Computed values

PBE+D3(BJ) run on HfSSe (Cm, monoclinic), 2D form, 1-layer-thick film finished: electron affinity (EA) = 5.01 eV
GGA-PBEsol run on GaAlO3 (R3c, rhombohedral), (11-20) slab, d_slab = 4.9 Å finished: electron affinity (EA) = 4.78 eV
SCAN run on BiI3, sheet finished: electron affinity (EA) = 3.91 eV
HSE06@PBE run on wurtzite Si0.5Ge0.5 (P63mc, hexagonal), (10-10) slab, H-passivated thin film, t = 10.1 Å finished: electron affinity (EA) = 3.30 eV
GGA-PBEsol run on rutile MgF2 (P42/mnm), (110) surface, 6.5 Å film finished: electron affinity (EA) = 3.12 eV
LDA run on AlGa2P3 (Imm2, orthorhombic), (100) slab, d_slab = 7.7 Å finished: electron affinity (EA) = 4.51 eV
GGA-PBE run on ordered PbTe0.5S0.5 (R-3m, rhombohedral), (11-20) slab, d_slab = 8.7 Å finished: electron affinity (EA) = 3.57 eV
PBE+D3(BJ) run on Sb2Se3 (Pnma), sheet, 1 layer finished: electron affinity (EA) = 4.36 eV; vs expt.: Sb2Se3 (Pnma): electron affinity 4.15 eV
GGA-PBE run on MgCd2SeTe2 (P3m1, trigonal), (11-20) slab, d_slab = 6.8 Å finished: electron affinity (EA) = 3.88 eV
HSE06@PBE run on B2NP (P3m1, trigonal), (11-20) slab, d_slab = 5.8 Å finished: electron affinity (EA) = 4.11 eV
HSE06@PBE run on MgZnO2, (001) film, about 9 Å thick ({100} on the underlying cubic axes), with Sn for the outermost Zn finished: electron affinity (EA) = 2.53 eV
HSE06@PBE run on CsGeBr2Cl (Cm, monoclinic), (010) slab, d_slab = 12.0 Å finished: electron affinity (EA) = 2.80 eV
LDA run on ordered PbZr0.5Ti0.5O3 (Amm2, orthorhombic), (010) slab, d_slab = 12.0 Å finished: electron affinity (EA) = 3.34 eV
LDA run on α-germanium(II) selenide (Pnma, orthorhombic), 2D form, 4L finished: electron affinity (EA) = 3.90 eV; vs expt.: GeSe (Pnma): electron affinity 4.27 eV (ionisation energy less the band gap)
PBE0@PBE run on hexagonal diamond (carbon), (10-10) slab, H-passivated thin film, t = 8.7 Å finished: electron affinity (EA) = 0.48 eV
LDA run on CdGeI4 (Pm), sheet, 1 layer finished: electron affinity (EA) = 4.27 eV
PBE+D3(BJ) run on Pt2PBr (R3m, rhombohedral), 2D form, 3L (remark: doubtful) finished: electron affinity (EA) = 5.44 eV
HSEsol run on germanium, (111) slab, H-passivated thin film, t = 10.0 Å finished: electron affinity (EA) = 3.94 eV
rev-vdW-DF2 run on ordered Hf0.5Zr0.5O2 (Cmmm, orthorhombic), (100) slab, d_slab = 13.8 Å finished: electron affinity (EA) = 4.01 eV
GGA-PBE run on ZrLa2BaO6 (P21/c, monoclinic), (001) slab, d_slab = 6.0 Å finished: electron affinity (EA) = 1.34 eV
r2SCAN+rVV10 run on wurtzite GaN (P63mc), (10-10) surface, 11.0 Å film finished: electron affinity (EA) = 3.98 eV; vs expt.: electron affinity 4.06 eV ((10-10) face, scanning tunnelling spectroscopy in vacuum)
GGA-PBEsol run on chalcopyrite magnesium germanium diphosphide, (110) slab, d_slab = 6.2 Å finished: electron affinity (EA) = 4.60 eV
PBE+D3(BJ) run on zinc-blende GaP (F-43m), (110) surface, 7.7 Å film finished: electron affinity (EA) = 4.11 eV; vs expt.: electron affinity 3.45 eV (single crystal, (110) face, cleaved surface, approximate preliminary value, photoemission)
HSE run on CrSBr (Pmmn), sheet, 2 layers finished: electron affinity (EA) = 5.09 eV